DFT results

InGa3Al2P6 (space group P3m1, #156); PBEsol; lowest Γ-point phonon frequency excluding acoustic modes (imaginary reported as negative): 43.44 cm-1
CsRb2Br3F6 (space group C2/m, #12); r2SCANh; mean atomic volume: 28 Å³ per atom
VMo3Ru4 (space group P-6m2, #187); MACE-MPA-0 (machine-learned potential); compression modulus: 253 GPa
HfMoSn2S8 (space group C2/m, #12), at a pressure of 1 GPa; r2SCAN; lattice parameter along the a axis: 12.53 Å; unit-cell parameter b: 7.350 Å; c-axis length: 7.038 Å; density ρ: 4.713 g/cm³; mean NN distance: 2.480 Å; shortest bond length from Hf to its first coordination sphere: 2.541 Å
Ge4C (space group C2/m, #12); PET-OMat-S (machine-learned potential); compression modulus: 81 GPa
CoPd3 (space group I4/mmm, #139); LDA; DOS within ~0.2 eV of E_F: 1.213 states/eV per atom; average v_F: 2.756 10⁵ m/s; spin polarization around the Fermi energy: -63.80 %; maximum atom-resolved spin moment: 2.027 μ_B; vs experiment: CoPd3 (alloy, Fm-3m): ordered moment = 2 μB (for Co, neutron diffuse scattering)
SrZrSi2O7 (space group C2, #5); PBEsol (remark: without LO-TO splitting); highest-frequency Γ mode without LO–TO splitting: 954 cm-1
Pb2MnI6 (space group P-31m); rVV10; magnetic moment: 0.6 μB per atom
ZrNbS3Te (space group P3m1); r2SCAN+rVV10; mean atomic volume: 23 Å³ per atom
Au3Cu2 (space group C2/m, #12); EAM (force field); mean atomic volume: 15 Å³ per atom
BaCu2Si (space group R-3m, #166); PBEsol; DOS within ~0.2 eV of E_F: 0.466 states/eV per atom; average v_F: 5.376 10⁵ m/s; arithmetic mean of the Voigt and Reuss shear moduli: 30.25 GPa; isotropic Young's modulus in the Voigt–Reuss–Hill (VRH) scheme: 78.49 GPa; c11: 151.2 GPa; c12: 48.34 GPa
BN (space group P-6m2), -1.5% uniaxial strain along [1-100]; rev-vdW-DF2 (remark: without LO-TO splitting); highest-frequency Γ mode without LO–TO splitting: 1387 cm-1; vs experiment: unstrained BN (hexagonal, AA' stacking, P63/mmc): highest zone-centre phonon = 1366 cm⁻¹ (Raman spectroscopy)
La2CoNiSe6 (space group R-3, #148); r2SCAN; mean atomic volume: 22 Å³ per atom
Cd2HgZnSe4 (space group Cm, #8); rVV10; calculated band gap: 0.0 eV
RbKLiP (space group P6_3mc, #186); HISS (remark: doubtful: it relaxed to a cell whose proportions differ from the given one's by over 8%; without LO-TO splitting); highest-frequency Γ mode without LO–TO splitting: 308 cm-1
Rb2ScInI4Br2 (space group P-1, #2); PBEsol; calculated band gap: 1.8 eV
YAuNi (space group Imma); PBEsol; mean atomic volume: 17 Å³ per atom
V3MoCu4Al4 (space group I4mm); vdW-DF-cx (remark: doubtful: it includes the strain energy of another functional's geometry); mixing energy relative to VCuAl and MoCuAl in the P4/nmm structure: -5.687 meV atom⁻¹
Mg4Ga2AsPN8 (space group Pm, #6); LDA; average high-frequency dielectric constant: 4.805; n_∞ (orientational average): 2.192
VSnPtSe6 (space group Cm); optB86b-vdW (remark: doubtful: it includes the strain energy of another functional's geometry); ΔE_f: -0.4 eV/atom
Mg3Zr (space group P-6m2, #187); LDA; ΔE_f: 0.0 eV/atom
InGaSe3 (space group P2_1/m, #11); LDA; mean atomic volume: 26 Å³ per atom
Zn2ZrO4 (space group C2/m, #12); MACE-MPA-0 (machine-learned potential); lowest Γ-point phonon frequency excluding acoustic modes (imaginary reported as negative): 76.72 cm-1
BaZn2O3 (space group Immm, #71); WC; m_e*: 0.29 mₑ